First-principles data

[r²SCAN+rVV10] ZrNbF6 in I4/mmm, no. 139, same cell size and shape as ZrVF6: calculated E_gap = 0.0 eV
[GW (G0W0 from PBE)] Cd3S2Se in P3m1, no. 156, biaxially strained by -2% in the (0001) plane: calculated E_gap = 1.2 eV
[DFT-PBEsol] TiGe2N4 in R3m, no. 160, same cell size and shape as SnGe2N4: calculated E_gap = 1.0 eV
[hybrid DFT (HSE06)] cubic PbHfO3 in Pm-3m, no. 221: calculated E_gap = 3.5 eV [experiment: PbHfO3 (perovskite, Pbam): band gap = 3.4 eV (optical measurement)]
[HSE06@PBE] InAl3O6 in Cm, no. 8, biaxially strained by +0.5% in the (001) plane: calculated E_gap = 4.8 eV
[DFT (LDA)] Zn3Bi2S2Cl8 in C2/m, no. 12: calculated E_gap = 2.2 eV
[GLLB-SC] TiSi3O8 in C2, at 9 GPa: calculated E_gap = 6.6 eV
[r²SCAN+rVV10] LaBiAl2O6 in I-42m, no. 121: calculated E_gap = 3.0 eV
[PBE0@PBE] Ga3AlO6 in Cm, no. 8: calculated E_gap = 4.9 eV [experiment: Al0.5Ga1.5O3 (alloy, monoclinic beta, C2/m): band gap = 5.15 eV (film, XPS energy loss onset)]
[rVV10] W3MoSSe7 in P3m1: calculated E_gap = 0.6 eV
[HSE06@PBE] GeSn5N8 in F-43m, no. 216, [001] axis strained uniaxially by -3%: calculated E_gap = 1.5 eV
[vdW-DF-cx] SnO in Cmce, no. 64, initial space group Cmc21: calculated E_gap = 1.3 eV [experiment: SnO (P4/nmm): band gap = 0.7 eV (indirect, optical absorption)]
[WC] BaSrO2 in R-3m, no. 166, P2/m ordered phase: calculated E_gap = 2.4 eV
[DFT-PBEsol] GeSi2N4 in I-42d: calculated E_gap = 3.0 eV
[GLLB-SC] Mg2ZnCl6 in C2/m: calculated E_gap = 7.3 eV
[r²SCAN+rVV10] PbTeO3 in P21/m, no. 11, [010] axis strained by +2%, remaining dimensions unchanged: calculated E_gap = 2.7 eV